First-principles data

* Sr$_2$ZnO$_2$Cl$_2$ [I4/mmm]: SevenNet-l3i5 (machine-learned potential) atomic volume 18.6 A^3/atom
* L12 TiPt3 [Pm-3m]: HSE06 hybrid DFT atomic volume 14.9 A^3/atom [experimental value: volume 14.80 Å³/atom (diffraction)]
* Zn2Al [P-3m1]: rSCAN atomic volume 15.0 A^3/atom
* Mn2Al [Fmmm]: DFT (PBEsol) atomic volume 11.2 A^3/atom